First-principles data

Compound	Space group	Case	Method	Remark	Result	experiment
BeZnS2	Pna21	-	SCAN+rVV10	doubtful	me* 0.46 m₀	-
Ti₄CrGa₃	I4/mmm, #139	(1 0 0) face, 8.5 Å thick	hybrid DFT (HSE06)	-	E_vac − EF 4.6 eV	-
KSrNb₂O₆F	Immm, #71	Ti substituting for Nb (Ti_Nb), 1 out of 8	r2SCAN+D3(BJ)-ATM	doubtful	total spin magnetic moment of the cell 0.333 μ_B; largest on-site spin moment 0.039 μ_B	-
Ta6FeGa2	P-62m	-	SevenNet-l3i5 (machine-learned potential)	-	C44 55.29 GPa; highest phonon frequency at q = 0 for the cell used in the calculation 222.8 cm^-1; Hill-averaged Poisson ratio 0.372; isotropic aggregate VP 3.983 km/s; polycrystalline transverse sound velocity 1.796 km/s; θD^el 234.7 K	-
BaS3	Aea2	-	PET-MAD-S 1.6+D3(BJ) (machine-learned potential)	-	volume 28 Å³ per atom	BaS3 (P21212): volume 24.16 Å³/atom (diffraction)
AgIn5	Cmmm	-	MACE-MPA-0 (machine-learned potential)	without LO-TO splitting	maximum zone-center phonon frequency (no LO-TO splitting) 109 cm^-1	-
SnPSe3	P21/c	S substituting for Se (site 2 of 3), 1 in 24	DFT (PBEsol)	-	substitution energy E_sub -0.2 eV	-
WMo₃Se₂Te₆	Cm, #8	neutral antisite Se on the Te sublattice (Se_Te) (site 1 of 6), 24-atom cell, μi = μi(pure element)	TM	doubtful: it includes the strain energy of another functional's geometry	formation energy E_f -0.5 eV	-
InSbSe₂	R-3m, #166	(11-20) face, 10.4 Å thick	hybrid DFT (HSE06)	-	E_vac − EF 4.1 eV	-
RhCo₂Ni	P3m1, #156	(11-20) face, 6.4 Å thick	DFT (PBEsol)	-	E_surf 2.7 J/m²	-
Ca₂Pd₄InSn	-	film, in (10-10) orientation,, around 8 angstroms thick, outermost calcium swapped out for europium	DFT (PBEsol)	-	avg. NN distance rNN 2.723 Å; thickness between the outermost atoms 6.370 Å; substituent–host NN distance in the slab 2.921 Å	-
MnFe₂Ge	F-43m, #216	-	hybrid DFT (HSE06)	-	density of states N(E) averaged over approximately EF ± 0.2 eV 0.294 states/eV per atom; spin polarization near the Fermi level -17.28 %; largest on-site spin moment 3.549 μ_B	-
ScTi₄In₅	P4/mmm, #123	(1 0 1) face, 11.9 Å thick	DFT (r2SCAN)	doubtful	E_surf 1.3 J/m²	-
Sr₃Ag₈Sn	Cm, #8	neutral vacant Ag site (Va_Ag) (site 1 of 4), 36-atom cell, μi = μi(pure element)	DFT (PBEsol)	-	formation energy E_f 0.4 eV	-
NbWS₃Se	-	two-dimensional structure	rMS-RPBEl	-	density of states N(E) averaged over approximately EF ± 0.4 eV 0.412 states/eV per atom	-
Ni3InSnS2	R-3m	Zn substituting for In, 1 in 4	DFT (r2SCAN)	-	density of states N(E) averaged over approximately EF ± 0.4 eV 0.433 states/eV per atom	-
K₂NaInBr₄	P2/m, #10	Pb substituting for In (Pb_In), 1 out of 4	mBEEF	-	total spin magnetic moment of the cell 0.998 μ_B; largest on-site spin moment 0.320 μ_B	-
BaLaNO	R3m, #160	(11-20) face, 5.7 Å thick	TM	-	ionisation energy 2.2 eV	-
4Hb-TaSe₂	P6₃/mmc, #194	Y substituting for Ta (Y_Ta) (site 2 of 2), 1 out of 12	rVV10	-	substitution energy E_sub -1.0 eV	-
WNiSi	Pnma	(001) surface, 3.5 Å film	hybrid DFT (HSE06)	-	calculated band-gap energy 0.0 eV	-
CsCl-type GdAl	-	(1 1 0) face, 7.6 Å thick	r2SCAN+SOC	doubtful: it includes the strain energy of another functional's geometry	E_surf 1.0 J/m²	-
FrKCl2	R-3m	-	PBEsol+SOC	without LO-TO splitting	maximum zone-center phonon frequency (no LO-TO splitting) 143 cm^-1	-
NaCaCrH₆	F-43m, #216	-	DFT (r2SCAN)	-	largest on-site spin moment 2.192 μ_B	-
CsNiC₂N₂Cl	I4/mmm, #139	neutral Ni interstitial (Niᵢ), supercell size: 28 atoms	DFT (r2SCAN)	-	total spin magnetic moment of the cell 4.002 μ_B; largest on-site spin moment 1.610 μ_B	-
HfNi₄Ga₃	P4/mmm, #123	-	MACE-MPA-0 (machine-learned potential)	doubtful: it relaxed to a cell whose proportions differ from the given one's by over 8%	volume 13 Å³ per atom	-
Ca₂AuCu	P4/mmm, #123	-	DFT (PBEsol)	-	density of states N(E) averaged over approximately EF ± 0.4 eV 0.630 states/eV per atom	-
tetragonal BaMoO₄	-	Sb substituting for Mo (Sb_Mo), 1 out of 8	TASK	-	calculated width of the largest electronic gap close to EF 4.744 eV; calculated energy separation between the highest filled and lowest empty states 0.000 eV	undoped BaMoO4 (I41/a): band gap 4.43 eV (Urbach fit of absorption edge)
In₂Ga₂S₅Se	C2, #5	(1 0 0) face, 13.9 Å thick	DFT (r2SCAN)	doubtful: the cells may differ in a second way, such as a distortion that only some of them made, so their differences needn't come from the stated change	EA 5.1 eV	-
TaW3S5Te3	Pm	neutral Ta-on-Te antisite (site 2 of 3), 24-atom cell, from the pure elements	r2SCAN+rVV10	-	formation energy E_f 2.9 eV	-
La2NiPtO6	C2/m	-	hybrid DFT (HSE06)	not the ground state	unit cell dimension a 9.723 Å; lattice parameter b 5.510 Å; lattice constant c 5.646 Å	-
MgZnO2	C222	neutral Zn vacancy (site 1 of 2), 24-atom cell, from the pure elements	DFT (r2SCAN)	-	formation energy E_f 6.2 eV	-
K2MnHgCl6	P-1	-	HISS	not the ground state	me* 0.58 m₀	-